Simulation summary

Formula & Symmetry & System & Method & Remark & Result & measured \\
\hline
Ag$_2$CO$_3$ & P2$_1$/m & +1.5% [100] uniaxial strain & DD-r2SCANH & - & calculated smallest direct gap 3.320 eV & - \\
RbTeO$_4$F & P$\bar{1}$ & - & DFT (PBEsol) & - & calculated smallest direct gap 2.438 eV & - \\
CdZnRbBO$_3$Cl$_2$ & R3 & under 0.5 GPa & GLLB-SC & - & calculated smallest direct gap 6.395 eV & - \\
ZnAg$_2$Ba$_2$O$_2$Te$_2$ & I4/mmm & - & M08-HX & - & calculated smallest direct gap 3.907 eV & - \\
TiYNO$_2$ & I2$_1$2$_1$2$_1$ & - & DSH & - & calculated smallest direct gap 3.208 eV & - \\
NaCs$_2$NF$_6$ & Fm$\bar{3}$m & under 3 GPa & SCAN+rVV10 & - & calculated smallest direct gap 3.342 eV & - \\
beta-GaCuO$_2$ & - & (010) in-plane biaxial strain of -0.8% & hybrid DFT (HSE06) & - & calculated smallest direct gap 1.034 eV; strain energy E$_s$ 0.465 meV atom⁻¹; average of the two in-plane principal stresses (tension taken as positive) -0.710 GPa & GaCuO2 (Pna21): optical gap = 1.47 eV (at an unstated temperature, by diffuse reflectance, on a powder) \\
Zn$_3$HgSeTe$_3$ & Amm2 & - & B1WC & - & calculated smallest direct gap 0.845 eV & - \\
wurtzite-derived Zn$_2$PN$_3$ & - & +2.4% [100] uniaxial strain & DD-r2SCANH & - & calculated smallest direct gap 5.422 eV & - \\
Bi$_2$MgO$_6$ & P4$_2$/mnm & - & hybrid DFT (HSE06) & - & calculated smallest direct gap 0.998 eV & band gap = 1.66 eV (trirutile, powder, UV-Vis diffuse reflectance) \\
Al$_4$PbBaS$_8$ & P422 & - & AM05 & - & calculated smallest direct gap 3.132 eV & - \\
CIn$_4$Cl$_6$O & R3m & - & DD-PBE0 & - & calculated smallest direct gap 3.538 eV & - \\
SnZnAgNaS$_4$ & I$\bar{4}$ & - & DD-r2SCANH & - & calculated smallest direct gap 2.426 eV & - \\
CdS & P3m1 & - & MN15-L & - & calculated smallest direct gap 1.752 eV & CdS (wurtzite, P63mc): band gap = 2.5 eV \\
Ga2Sc3N5 & C2/m & - & DFT (r2SCAN) & - & calculated smallest direct gap 1.921 eV & - \\
Cs2AuBi & Cmcm & - & WC & - & calculated smallest direct gap 0.755 eV & - \\
HfPt2S2Se4 & P3m1 & - & HSE06+D3 & - & calculated smallest direct gap 1.556 eV & - \\
MoBi$_2$O$_6$ & I$\bar{4}$2m & - & hybrid DFT (HSE06) & - & calculated smallest direct gap 3.942 eV & - \\
GeTi$_4$C$_4$Sn & I$\bar{4}$ & - & WC & - & calculated smallest direct gap 0.431 eV & - \\
SrCuSeF & P4/nmm & -1.5% biaxial strain in the (001) plane & RS-DDH & - & calculated smallest direct gap 2.667 eV; median energy of optical excitations 7.302 eV & SrCuSeF (P4/nmm): optical gap = 2.8 eV (at an unstated temperature, by optical transmission, on a film) \\
SnCdO$_2$ & Pmn2$_1$ & +1.5% uniaxial deformation along [010], cell otherwise fixed & rev-vdW-DF2 & doubtful: the gap is so narrow that the bands may be crossed or inverted & calculated smallest direct gap 0.433 eV & - \\
C2Cl2FNS & P212121 & +1.2% biaxial strain in the (001) plane & HSE06+D3 & - & calculated smallest direct gap 5.263 eV; strain energy E$_s$ -0.117 meV atom⁻¹; average of the two in-plane principal stresses (tension taken as positive) 0.094 GPa & - \\
2H delafossite AlCuO$_2$ & - & - & M06-2X & - & calculated smallest direct gap 7.565 eV; median energy of optical excitations 11.95 eV & - \\
SrNa$_2$Se$_2$ & P$\bar{3}$m1 & +2% (11$\bar{2}$0) biaxial strain, out-of-plane dimension fixed & DFT (PBEsol) & - & calculated smallest direct gap 2.183 eV & - \\
NbTaBa$_4$O$_9$ & P3c1 & - & WC & - & calculated smallest direct gap 3.514 eV & - \\
C4H5NO4S & P-1 & - & HSE06+D3(BJ) & - & calculated smallest direct gap 4.912 eV & - \\
AlBP$_2$ & R3m & in the AlBAs$_2$ lattice & DFT (PBEsol) & - & calculated smallest direct gap 1.017 eV & - \\
Pb$_2$Cs$_2$AsP & R3m & - & evGW0@r2SCAN & - & calculated smallest direct gap 0.829 eV & - \\
CH4N2Se & Pmc21 & at 3 GPa & TASK & - & calculated smallest direct gap 3.667 eV & - \\
CaH2O2 & P-3m1 & - & rVV10 & - & calculated smallest direct gap 3.998 eV & - \\
In$_2$ZnMg$_3$P$_2$N$_8$ & P1 & - & hybrid DFT (HSE06) & - & calculated smallest direct gap 3.170 eV & - \\
SiSn & P$\bar{3}$m1 & +2% uniaxial deformation along [11$\bar{2}$0], cell otherwise fixed & PBE0 & doubtful & calculated smallest direct gap 1.313 eV & - \\